## CdHgTe3Zn in #44
PBE results
lattice constant a: 4.578 Å
lattice constant b: 4.584 Å
lattice constant c: 19.50 Å
density: 6.178 g/cm³
mean distance to the nearest neighbour: 2.783 Å
shortest distance between two atoms: 2.710 Å

## NaNbO3 in R3c, Zn substituting for Na, 12.5% Zn
PBEsol results
lattice constant a: 5.443 Å
lattice constant c: 13.63 Å
mean distance from the doped site to its 6 nearest neighbours: 2.257 Å
change in volume per atom: -2.175 %

## ordered BaTi0.5Zr0.5O3 in #225, point defect Bi_Zr, 1-in-4 replacement
PBEsol results
lattice constant a: 8.211 Å
mean distance from the doped site to its 6 nearest neighbours: 2.185 Å
change in volume per atom: 1.649 %

## Cu3Sn in #194, point defect Sb_Sn, 1-in-6 replacement
r2SCAN results
lattice constant a: 5.537 Å
lattice constant c: 4.264 Å
mean distance from the doped site to its 12 nearest neighbours: 2.764 Å
change in volume per atom: 0.512 %

## 3R-InSe, point defect P_Se (site 1 of 2), 1-in-14 replacement
PBE+D3(BJ) results
lattice constant a: 4.054 Å
lattice constant c: 24.43 Å
mean distance from the doped site to its 3 nearest neighbours: 2.526 Å
change in volume per atom: -1.109 %

## Mo2TeS3 in Cm
PBE+D3(BJ) results
lattice constant a: 25.89 Å
lattice constant b: 3.232 Å
lattice constant c: 5.559 Å
density: 6.066 g/cm³
mean distance to the nearest neighbour: 2.450 Å
β of the conventional cell: 102.0 °

## As4Ba3Zn2 in #12
PBE results
lattice constant a: 17.02 Å
lattice constant b: 4.523 Å
lattice constant c: 7.296 Å
density: 5.414 g/cm³
mean distance to the nearest neighbour: 2.821 Å
β of the conventional cell: 113.1 °
measured: a = 16.916, b = 4.497, c = 7.225 Å (single crystal, single-crystal X-ray diffraction, on the paper's own axes)

## TlSe-type STl, point defect Sn_Tl (10-fold site), 1-in-16 replacement
r2SCAN results
lattice constant a: 7.755 Å
lattice constant c: 6.930 Å
mean distance from the doped site to its 10 nearest neighbours: 3.267 Å
change in volume per atom: -2.642 %

## LaNaO2 in #141
PBE results
lattice constant a: 4.817 Å
lattice constant c: 11.53 Å
density: 4.812 g/cm³
mean distance to the nearest neighbour: 2.443 Å
shortest distance between two atoms: 2.443 Å
measured: a = 4.8, c = 11.29 Å (α-LiFeO2 type)

## AsCl3I3Sb, 2D form
r2SCAN results
lattice constant a: 7.558 Å
lattice constant b: 7.559 Å
mean distance to the nearest neighbour: 2.493 Å
height between the outermost atoms: 3.375 Å
mean distance from Cl to its nearest neighbour: 2.219 Å

## Hf3TiO8 in Fmm2
PBE results
lattice constant a: 7.140 Å
lattice constant b: 7.141 Å
lattice constant c: 10.49 Å

## ordered SnSSe0.5Te0.5 in #156
PBE+D3(BJ) results
lattice constant a: 3.800 Å
lattice constant c: 24.12 Å